r²SCAN+U+rVV10 gives CrPdAgF6 (R3) a largest atomic moment of 2.39 μB, a magnetisation of 0.00 T and a lead of parallel spins over the best other order of -2 meV per magnetic atom.
Experimentally, ZnEu (Pm-3m) has a volume of 27.61 Å³/atom (diffraction). DFT-PBE gives ZnEu (Pm-3m) a volume of 26 Å³/atom.
DFT-PBE predicts that SnFe3Zr2 (R-3m) has a formation energy of -0.3 eV/atom.
DFT-PBE gives Rh3Hf2Si2 (Pbam) a net magnetic moment of 0.0 μB/atom.
DFT-PBE gives MnCs3Cl6 (P21/c) a density of 3.05 g/cm³, an energy above competing phases of 36 meV/atom and a cohesive energy of 3.10 eV/atom.
DFT-PBE gives TlFeF4 (Ama2) a net magnetic moment of 0.0 μB/atom.
DFT (r2SCAN) gives infinite-layer CuCaO2 a volume of 12 Å³/atom.
r²SCAN+rVV10 predicts that Na2CdSe2 (Ibam) has a shear modulus of 11 GPa and a Young's modulus of 30 GPa.
DFT (r2SCAN) gives ThMnF6 (Cmmm) a volume of 12 Å³/atom.
r²SCAN+rVV10 gives BiCuK2 (Cmcm) a volume of 33 Å³/atom.
hybrid DFT (HSE06) gives AgTlSe (Pnma) a computed least direct gap of 1.20 eV.
hybrid DFT (HSE06) predicts that β-Y2Si2O7 (C2/m) has a computed band gap of 6.6 eV.
r²SCAN+U predicts that Cr2Fe2KO7 (P312) has a net magnetic moment of 0.0 μB/atom.
r²SCAN+U predicts that TiAlFe2O6 (P1) has a net magnetic moment of 0.0 μB/atom.
DFT (r2SCAN) predicts that Lu4HfTl3 (I4/mcm) has a largest atomic moment of 0.35 μB, a magnetisation of 0.04 T, a size of the spin polarisation at Fermi level of 7 % and a lead of parallel spins over the best other order of 2 meV per magnetic atom.
r²SCAN+rVV10 gives Cs2NaLuF6 (Fm-3m) a volume of 18 Å³/atom.
In experiments on Y2B3C2 (Cmmm), the volume is 12.16 Å³/atom (diffraction). DFT-PBE gives Y2B3C2 (Cmmm) a volume of 12 Å³/atom.
DFT (r2SCAN) predicts that Be4FeMn (F-43m) has a largest atomic moment of 2.66 μB, a magnetisation of 0.87 T, a size of the spin polarisation at Fermi level of 1 % and a lead of parallel spins over the best other order of 67 meV per magnetic atom.
DFT (r2SCAN) gives Sm4Ra3O9 (R32) (remark: 4f levels left out) a computed band gap of 3.3 eV.
r²SCAN+rVV10 predicts that AlLiTe3 (Cc) has a formation energy of -0.5 eV/atom.
DFT (r2SCAN) gives Ag2K2F9 (C2/m) a density of 3.79 g/cm³, an energy above competing phases of 67 meV/atom and a cohesive energy of 2.91 eV/atom.
r²SCAN+U predicts that TcMnO3 (P-1) has a computed least direct gap of 1.44 eV.
DFT (r2SCAN) predicts that NaRbO2 (Pnma) has a formation energy of -1.1 eV/atom.
G0W0@r²SCAN predicts that Al2SiCN2 (Cmc21) has a least direct gap by G0W0 from r2SCAN of 5.45 eV and an excess of the least direct gap over the band gap by G0W0 from r2SCAN of 0.43 eV.
DFT (r2SCAN) gives Zn4AgRh3 (Im-3m) a formation energy of -0.4 eV/atom.
r²SCAN+D4 predicts that As4S7 (Cm) has a density of 2.76 g/cm³ and an energy above competing phases of 190 meV/atom.
DFT-PBE predicts that Ti3Pb (Pm-3m) has a volume of 19 Å³/atom.
DFT (r2SCAN) gives GaInAu2 (P63/mmc) a density of 11.58 g/cm³, a cohesive energy of 3.19 eV/atom and a states at Fermi level of 0.36 per eV per atom.
r²SCAN+rVV10 predicts that CsMnSbAs (P21/m) has a volume of 32 Å³/atom.
DFT (r2SCAN) predicts that Eu2ON (P4/mmm) has a bulk modulus of 116 GPa.
DFT (r2SCAN) predicts that SnTlLi3Se4 (P-42m) has a formation energy of -0.9 eV/atom.
As measured, NiK2F4 (I4/mmm) has a volume of 15.06 Å³/atom (diffraction). r²SCAN+U predicts that NiK2F4 (I4/mmm) has a volume of 15 Å³/atom.